First-principles data

## SnSi3C4 (P-43m), P substituting for Sn, 1 in 4
revPBE results
theoretical largest eigenvalue gap in the neighborhood of the Fermi level: 1.470 eV
theoretical HOMO-LUMO gap: 0.000 eV

## SrMg2As2 (P-3m1), under -3% of biaxial strain in the (0001) plane (on the ordered crystal's own axes)
HSE06 results
theoretical largest eigenvalue gap in the neighborhood of the Fermi level: 1.944 eV
theoretical HOMO-LUMO gap: 1.944 eV

## NaLiI6O16 (P-4), neutral O vacancy (site 2 of 4), 24-atom cell
PBE results
theoretical largest eigenvalue gap in the neighborhood of the Fermi level: 1.743 eV
theoretical HOMO-LUMO gap: 1.743 eV

## Al3NO3 (R-3m), neutral v_Al (next to 1 N and 3 O), supercell size: 28 atoms
RPBE results
remark: doubtful: the moment doesn't fit the electron count, so bands are partly filled on this k-mesh
theoretical largest eigenvalue gap in the neighborhood of the Fermi level: 3.052 eV
theoretical HOMO-LUMO gap: 0.000 eV

## FePI (Pmn2_1)
r²SCAN results
theoretical largest eigenvalue gap in the neighborhood of the Fermi level: 0.678 eV
theoretical HOMO-LUMO gap: 0.678 eV

## skippenite (Bi2Se2Te), As_Se, 25% As substitution
PBE+D3(BJ) results
theoretical largest eigenvalue gap in the neighborhood of the Fermi level: 0.410 eV
theoretical HOMO-LUMO gap: 0.000 eV
measured: undoped Bi2Se2Te (alloy, R-3m): band gap 0.25 eV (ARPES at 10-80 K)

## Na4BaS2I2 (P4/mmm)
SCAN results
theoretical largest eigenvalue gap in the neighborhood of the Fermi level: 2.284 eV
theoretical HOMO-LUMO gap: 2.284 eV

## tungsten diselenide (WSe2), Nb_W in a sheet, 14.3% Nb substitution
LDA results
theoretical largest eigenvalue gap in the neighborhood of the Fermi level: 1.442 eV
theoretical HOMO-LUMO gap: 0.000 eV

## Li2TaNbO6 (R3)
RPBE+U results
theoretical largest eigenvalue gap in the neighborhood of the Fermi level: 3.587 eV
theoretical HOMO-LUMO gap: 3.587 eV

## ScIn3O6 (R3), neutral In vacancy (site 1 of 3), 30-atom cell
RPBE results
theoretical largest eigenvalue gap in the neighborhood of the Fermi level: 1.934 eV
theoretical HOMO-LUMO gap: 0.000 eV

## Ruddlesden–Popper Li2SrNb2O7 (Cmcm), N_O (site 1 of 4), site fraction 1/14
HSE06 results
remark: doubtful
theoretical largest eigenvalue gap in the neighborhood of the Fermi level: 1.037 eV

## Sc6Ga2CN7 (R-3m), mid pair
PBE results
theoretical largest eigenvalue gap in the neighborhood of the Fermi level: 0.309 eV
theoretical HOMO-LUMO gap: 0.000 eV

## BaNb2V2O11 (R-3m), neutral Va_V, supercell size: 32 atoms
PBE results
remark: doubtful: the moment doesn't fit the electron count, so bands are partly filled on this k-mesh
theoretical largest eigenvalue gap in the neighborhood of the Fermi level: 0.885 eV
theoretical HOMO-LUMO gap: 0.000 eV

## tantalum pentoxide (Ta2O5) (Cmmm), Nb_Ta, site fraction 1/8
PBE0@PBE results
theoretical largest eigenvalue gap in the neighborhood of the Fermi level: 4.589 eV
theoretical HOMO-LUMO gap: 4.589 eV
measured: undoped Ta2O5 (Amm2): band gap 4.0 eV (powder, diffuse reflectance)

## titanium cobalt antimonide (TiCoSb) (R3m), Fe_Co, 12.5% Fe-doped, at a (111) biaxial strain of -2% (ordered structure's axes)
vdW-DF results
theoretical largest eigenvalue gap in the neighborhood of the Fermi level: 1.010 eV
theoretical HOMO-LUMO gap: 0.000 eV

## Ba4Nb2O9 (P63/m)
HSE06@PBE results
theoretical largest eigenvalue gap in the neighborhood of the Fermi level: 5.527 eV
theoretical HOMO-LUMO gap: 5.527 eV